crystal; space group; case; method; remark; cell volume per atom [Å3/atom]; measured
MgSnCl6; P312; -; r2SCAN meta-GGA; -; 23.2; -
HfVMo2N4; P3m1; -; DFT (PBEsol); -; 9.9; -
Hf2Zr2Se7Te; Pm; -; rev-vdW-DF2; -; 25.7; -
FePdS2; P-6m2; -3% uniaxial strain along [0001]; DFT-LDA; -; 14.1; -
ZrCo2; Fd-3m; -; optPBE-vdW; -; 13.7; volume 13.89 Å³/atom (diffraction)
Ca3Cu7MgZn; R-3m; R-3m chemical order, 100% hetero-pairs; PET-OMat-S (machine-learned potential); -; 17.3; -
Cs2MoCl4IBr; I4mm; -; r2SCAN meta-GGA; -; 33.7; -
Hf4Ti2SiGe3; Amm2; [100] axis strained uniaxially by -2.4%; r2SCAN meta-GGA; -; 17.5; -
Mg2AgGaTe3Se; Cm; -; HSE06 hybrid DFT; -; 30.5; -
ordered In0.5Al0.5As; P3m1; -2% isotropic strain within the (11-20) plane; LAK; -; 25.9; -
ZrSeS; P-4m2; -; GFN1-xTB (tight binding); -; 25.4; -
Kr; Fm-3m; -; r²SCAN+rVV10; -; 43.5; -
BaZrPd2Sb2; P-3m1; +1.5% isotropic strain within the (0001) plane; MS-PBEl; -; 25.2; -
AuPd2CuSn2; P3m1; [1-100] axis strained uniaxially by -0.5%; PET-OMat-S (machine-learned potential); -; 17.6; -
Ru2P2SeS; P-1; P-1 chemical order, 36% hetero-pairs; DFT (PBEsol); -; 15.4; -
Ag2TiWO6; R3; -; HSE06 hybrid DFT; -; 13.1; -
Mg3Hg3Se5Te; C2/m; -; MACE-MPA-0 (machine-learned potential); -; 24.0; -
ScTiCu2; P4/mmm; -; DFT (PBEsol); -; 15.3; -
Mo5Ir; Amm2; -; PET-OMat-S (machine-learned potential); -; 15.7; -
Nb5Mo3; P4/mmm; 10 GPa; r2SCAN meta-GGA; -; 16.3; -
CoW3; Fm-3m; -; AM05; -; 14.4; -
Ag8CuSb3; P3m1; -; HISS; -; 20.0; -
PdPbS; Pca21; -; PET-OMat-S (machine-learned potential); -; 21.3; -
Ag2HfS2Se; C2/m; -1% uniaxial strain along [010]; r2SCAN meta-GGA; -; 22.7; -
UFe6Ge6; P6/mmm; -; r2SCAN meta-GGA; doubtful; 14.4; -
Hf3TiPt6; Amm2; -; SG4; -; 16.8; -
Pd2CuIn2; I4/mmm; -; DFT (PBEsol); -; 16.5; -
WNb6; I4/mmm; -; GFN1-xTB (tight binding); -; 18.4; -
ordered W0.25Mo0.75N; C2/m; -; r2SCAN meta-GGA; -; 10.1; -
Co3GaAl2In; C2/m; -; DFT (PBEsol); -; 13.8; -
Ti2PBi; P63/mmc; -; PET-MAD-S 1.6 (machine-learned potential); -; 18.7; -
LaRuGe; P4/nmm; -; DFT (PBEsol); -; 21.4; -